formula; space group; experiment; theory; result
indium vanadate (InVO₄); I-4, tetragonal; InVO4 (Cmcm): volume 13.53 Å³/atom (diffraction); DFT-PBE; mean atomic volume 24.1 Å³ per atom
SrNi2F6; I-42m; -; DFT-r2SCAN; formation energy per atom -2.87 eV per atom
TlCl₂; I4₁/a, tetragonal; -; rev-vdW-DF2; net spin moment 0.00 μB/atom
Tl₃NbTe₄; I-43m, cubic; -; r2SCAN+rVV10; mean atomic volume 35.4 Å³ per atom